Computed values

We ran DFT-r2SCAN on Al2 Ga3 P4 Sb1 [Imm2] (+4.5% biaxial strain in the (001) plane) and found that its harmonic mean of the directional hole effective masses is 0.249 m_e, its energy difference ΔE with respect to the unstrained lattice is 32.97 meV per atom and its direction-averaged in-plane stress σip (positive for tension) is 5.113 GPa.

We ran DFT-r2SCAN on Mn5 V4 [I4/mmm] and found that its lattice parameter along the a axis is 8.544 Å, its cell parameter along the c axis is 2.852 Å, its crystal density is 7.633 g/cm^3, its average nearest-neighbor distance ⟨dNN⟩ is 2.451 Å, its minimum first-shell distance around V is 2.448 Å and its first-shell V bond distance (max.) is 2.506 Å.

When PtAu [R-3m] is calculated with DFT-HSE06, the electronic density of states near the Fermi level (within about 0.2 eV) is 0.334 states/eV per atom and the average electron speed at the Fermi level is 10.76 10⁵ m/s.

When Bi2 Hf4 In1 Zr2 [Amm2] is calculated with DFT-PBEsol (remark: without LO-TO splitting), the highest phonon wavenumber at q = 0 (without LO–TO splitting) is 231 1/cm.

When Cu3 Ni3 Ti2 [R32] is calculated with AM05, the calculated band gap is 0.00 eV.

We ran PBEsol+DMFT on Cu1 O4 Sc2 [I4/mmm] and found that its largest persistent d-electron local moment in the paramagnet is 0.235 μ_B, its largest instantaneous d-shell magnetic moment is 0.808 μ_B and its effective mass enhancement is 2.168.

When Al4 Ge2 La2 Ni1 [I4/mmm] is calculated with DFT-r2SCAN, the electronic density of states near the Fermi level (within about 0.2 eV) is 0.499 states/eV per atom.

When Hg2Zn3S2Se3 [Imm2] is calculated with WC (remark: doubtful: the gap is so narrow that the bands may be inverted), the average electron effective mass is 0.05 m_e.

We ran SevenNet-l3i5 (machine-learned potential) on VSe [P63/mmc] (+1.6% uniaxial strain along [1-100]) (remark: not the ground state) and found that its energy difference ΔE with respect to the unstrained lattice is 1.133 meV per atom and its uniaxial stress σ (positive in tension) is 1.304 GPa.

When Al1 Fe1 O4 [P2_1/c] (on the lattice of RuAlO4) is calculated with DFT-r2SCAN, the average nearest-neighbor distance ⟨dNN⟩ is 1.874 Å and the mean distance between the iron site and the 6 closest atoms is 1.896 Å.

When Fe3 Hf1 Ta2 [P4/mmm] is calculated with DFT (LDA), the orbital part of the moment on the most strongly magnetic element is 0.024 μ_B, the ν (Hill average) is 0.361, the longitudinal sound velocity vl (polycrystalline) is 4.824 km s⁻¹, the S-wave velocity of the polycrystalline material is 2.250 km s⁻¹ and the θD^el is 314.6 K.

When HgI [I4/mmm] is calculated with GW (G0W0@r2SCAN), the calculated Eg^dir is 3.210 eV.

We ran DFT-r2SCAN on Au1 In1 Pd1 [I4mm] (-2.25% uniaxial strain along [001], other dimensions held) and found that its average nearest-neighbor distance ⟨dNN⟩ is 2.822 Å, its minimum first-shell distance around Au is 2.841 Å and its first-shell Au bond distance (max.) is 2.863 Å.

When Mn4 P3 [C2/m] (at 3 GPa) is calculated with DFT-r2SCAN, the lattice parameter along the a axis is 12.79 Å, the cell length b is 3.201 Å, the cell parameter along the c axis is 8.631 Å, the crystal density is 5.981 g/cm^3, the average nearest-neighbor distance ⟨dNN⟩ is 2.272 Å and the minimum first-shell distance around Mn is 2.237 Å.

We ran v2-sregTM on Ca2N2Br [C2/c] (+0.5% biaxial strain in the (010) plane) (remark: doubtful: the average over energy may be far from the value at the Fermi level itself, and can even change the other way) and found that its electronic density of states near the Fermi level (within about 0.2 eV) is 0.394 states/eV per atom.

When Au2InBi2 [P63/mmc] is calculated with DFT-PBEsol, the formation energy per atom is -0.06 eV per atom.

When Ag7 Sn1 [Fmmm] is calculated with DFT-r2SCAN, the electronic density of states near the Fermi level (within about 0.2 eV) is 0.230 states/eV per atom, the Voigt–Reuss–Hill shear modulus is 26.86 GPa, the VRH Young's modulus is 73.73 GPa, the ν (Hill average) is 0.372, the longitudinal sound velocity vl (polycrystalline) is 3.622 km s⁻¹ and the S-wave velocity of the polycrystalline material is 1.633 km s⁻¹.

We ran DFT-PBEsol on a nanosheet of Bi1 Sb1 Se1 Te2 (remark: doubtful) and found that its E_vac − E_CBM is 4.79 eV.

When Gd3 Mg1 O1 [R-3m] is calculated with DFT-PBEsol, the θD^el is 277.1 K.

We ran DFT-r2SCAN on MgHg2S3 [Cc] and found that its formation energy per atom is -0.67 eV per atom.

We ran WC on Bi1 In1 [P4/nmm] (+2.4% biaxial strain in the (110) plane) (remark: doubtful: the k-mesh, or the interpolation on it, may be too coarse) and found that its electronic density of states near the Fermi level (within about 0.2 eV) is 0.263 states/eV per atom and its average electron speed at the Fermi level is 5.523 10⁵ m/s.

When Al2 Ca1 Te4 [P-42m] is calculated with SCAN0, the calculated Eg^dir is 3.066 eV.

We ran DFT-r2SCAN on Cs2 Mg1 Si1 [Cmcm] and found that its harmonic mean of the directional hole effective masses is 0.904 m_e, its Voigt–Reuss–Hill shear modulus is 5.50 GPa, its VRH Young's modulus is 14.49 GPa, its ν (Hill average) is 0.317 and its longitudinal sound velocity vl (polycrystalline) is 2.569 km s⁻¹.

When AgBC4N4 [P-43m] (at 3 GPa) is calculated with DFT-HSE06, the lattice parameter along the a axis is 5.645 Å, the crystal density is 2.057 g/cm^3, the average nearest-neighbor distance ⟨dNN⟩ is 1.292 Å, the minimum first-shell distance around B is 1.563 Å, the first-shell B bond distance (max.) is 1.563 Å and the volume change is -7.006 %. As measured, AgBC4N4 (P-43m) at ambient pressure has a = 5.732 Å (single crystal, single-crystal X-ray diffraction). As measured, AgBC4N4 (cubic, P-43m) at ambient pressure has a density of 1.964 g/cm³ (X-ray density).

We ran LDA (VWN) on Al1 Mg2 [Cmcm] (remark: doubtful) and found that its electronic density of states near the Fermi level (within about 0.2 eV) is 0.469 states/eV per atom.

We ran DFT-PBEsol on CaMoS4 [I41/a] and found that its calculated band gap is 0.43 eV.

When SrFeSn2Ge [I4mm] is calculated with DFT-r2SCAN, the formation energy per atom is -0.20 eV per atom.

We ran DFT-HSE06 on Na2CrO4 [R-3] (-0.5% biaxial strain in the (0001) plane) and found that its calculated Eg^dir is 4.410 eV.

We ran DFT-r2SCAN on Cu2AlInO4 [R-3m] and found that its bulk modulus is 158 GPa.

When Cu1 Mn4 Te8 [F-43m] is calculated with DFT-r2SCAN, the total magnetic moment per atom is 1.03 μB per atom.

When Mo1 P2 [Cmc2_1] (+0.75% uniaxial strain along [100]) is calculated with PET-OMAD-S (machine-learned potential), the energy difference ΔE with respect to the unstrained lattice is 0.503 meV per atom and the uniaxial stress σ (positive in tension) is 1.498 GPa.

We ran DFT-PBEsol on Cr4 V3 [R-3] and found that its calculated band gap is 0.00 eV.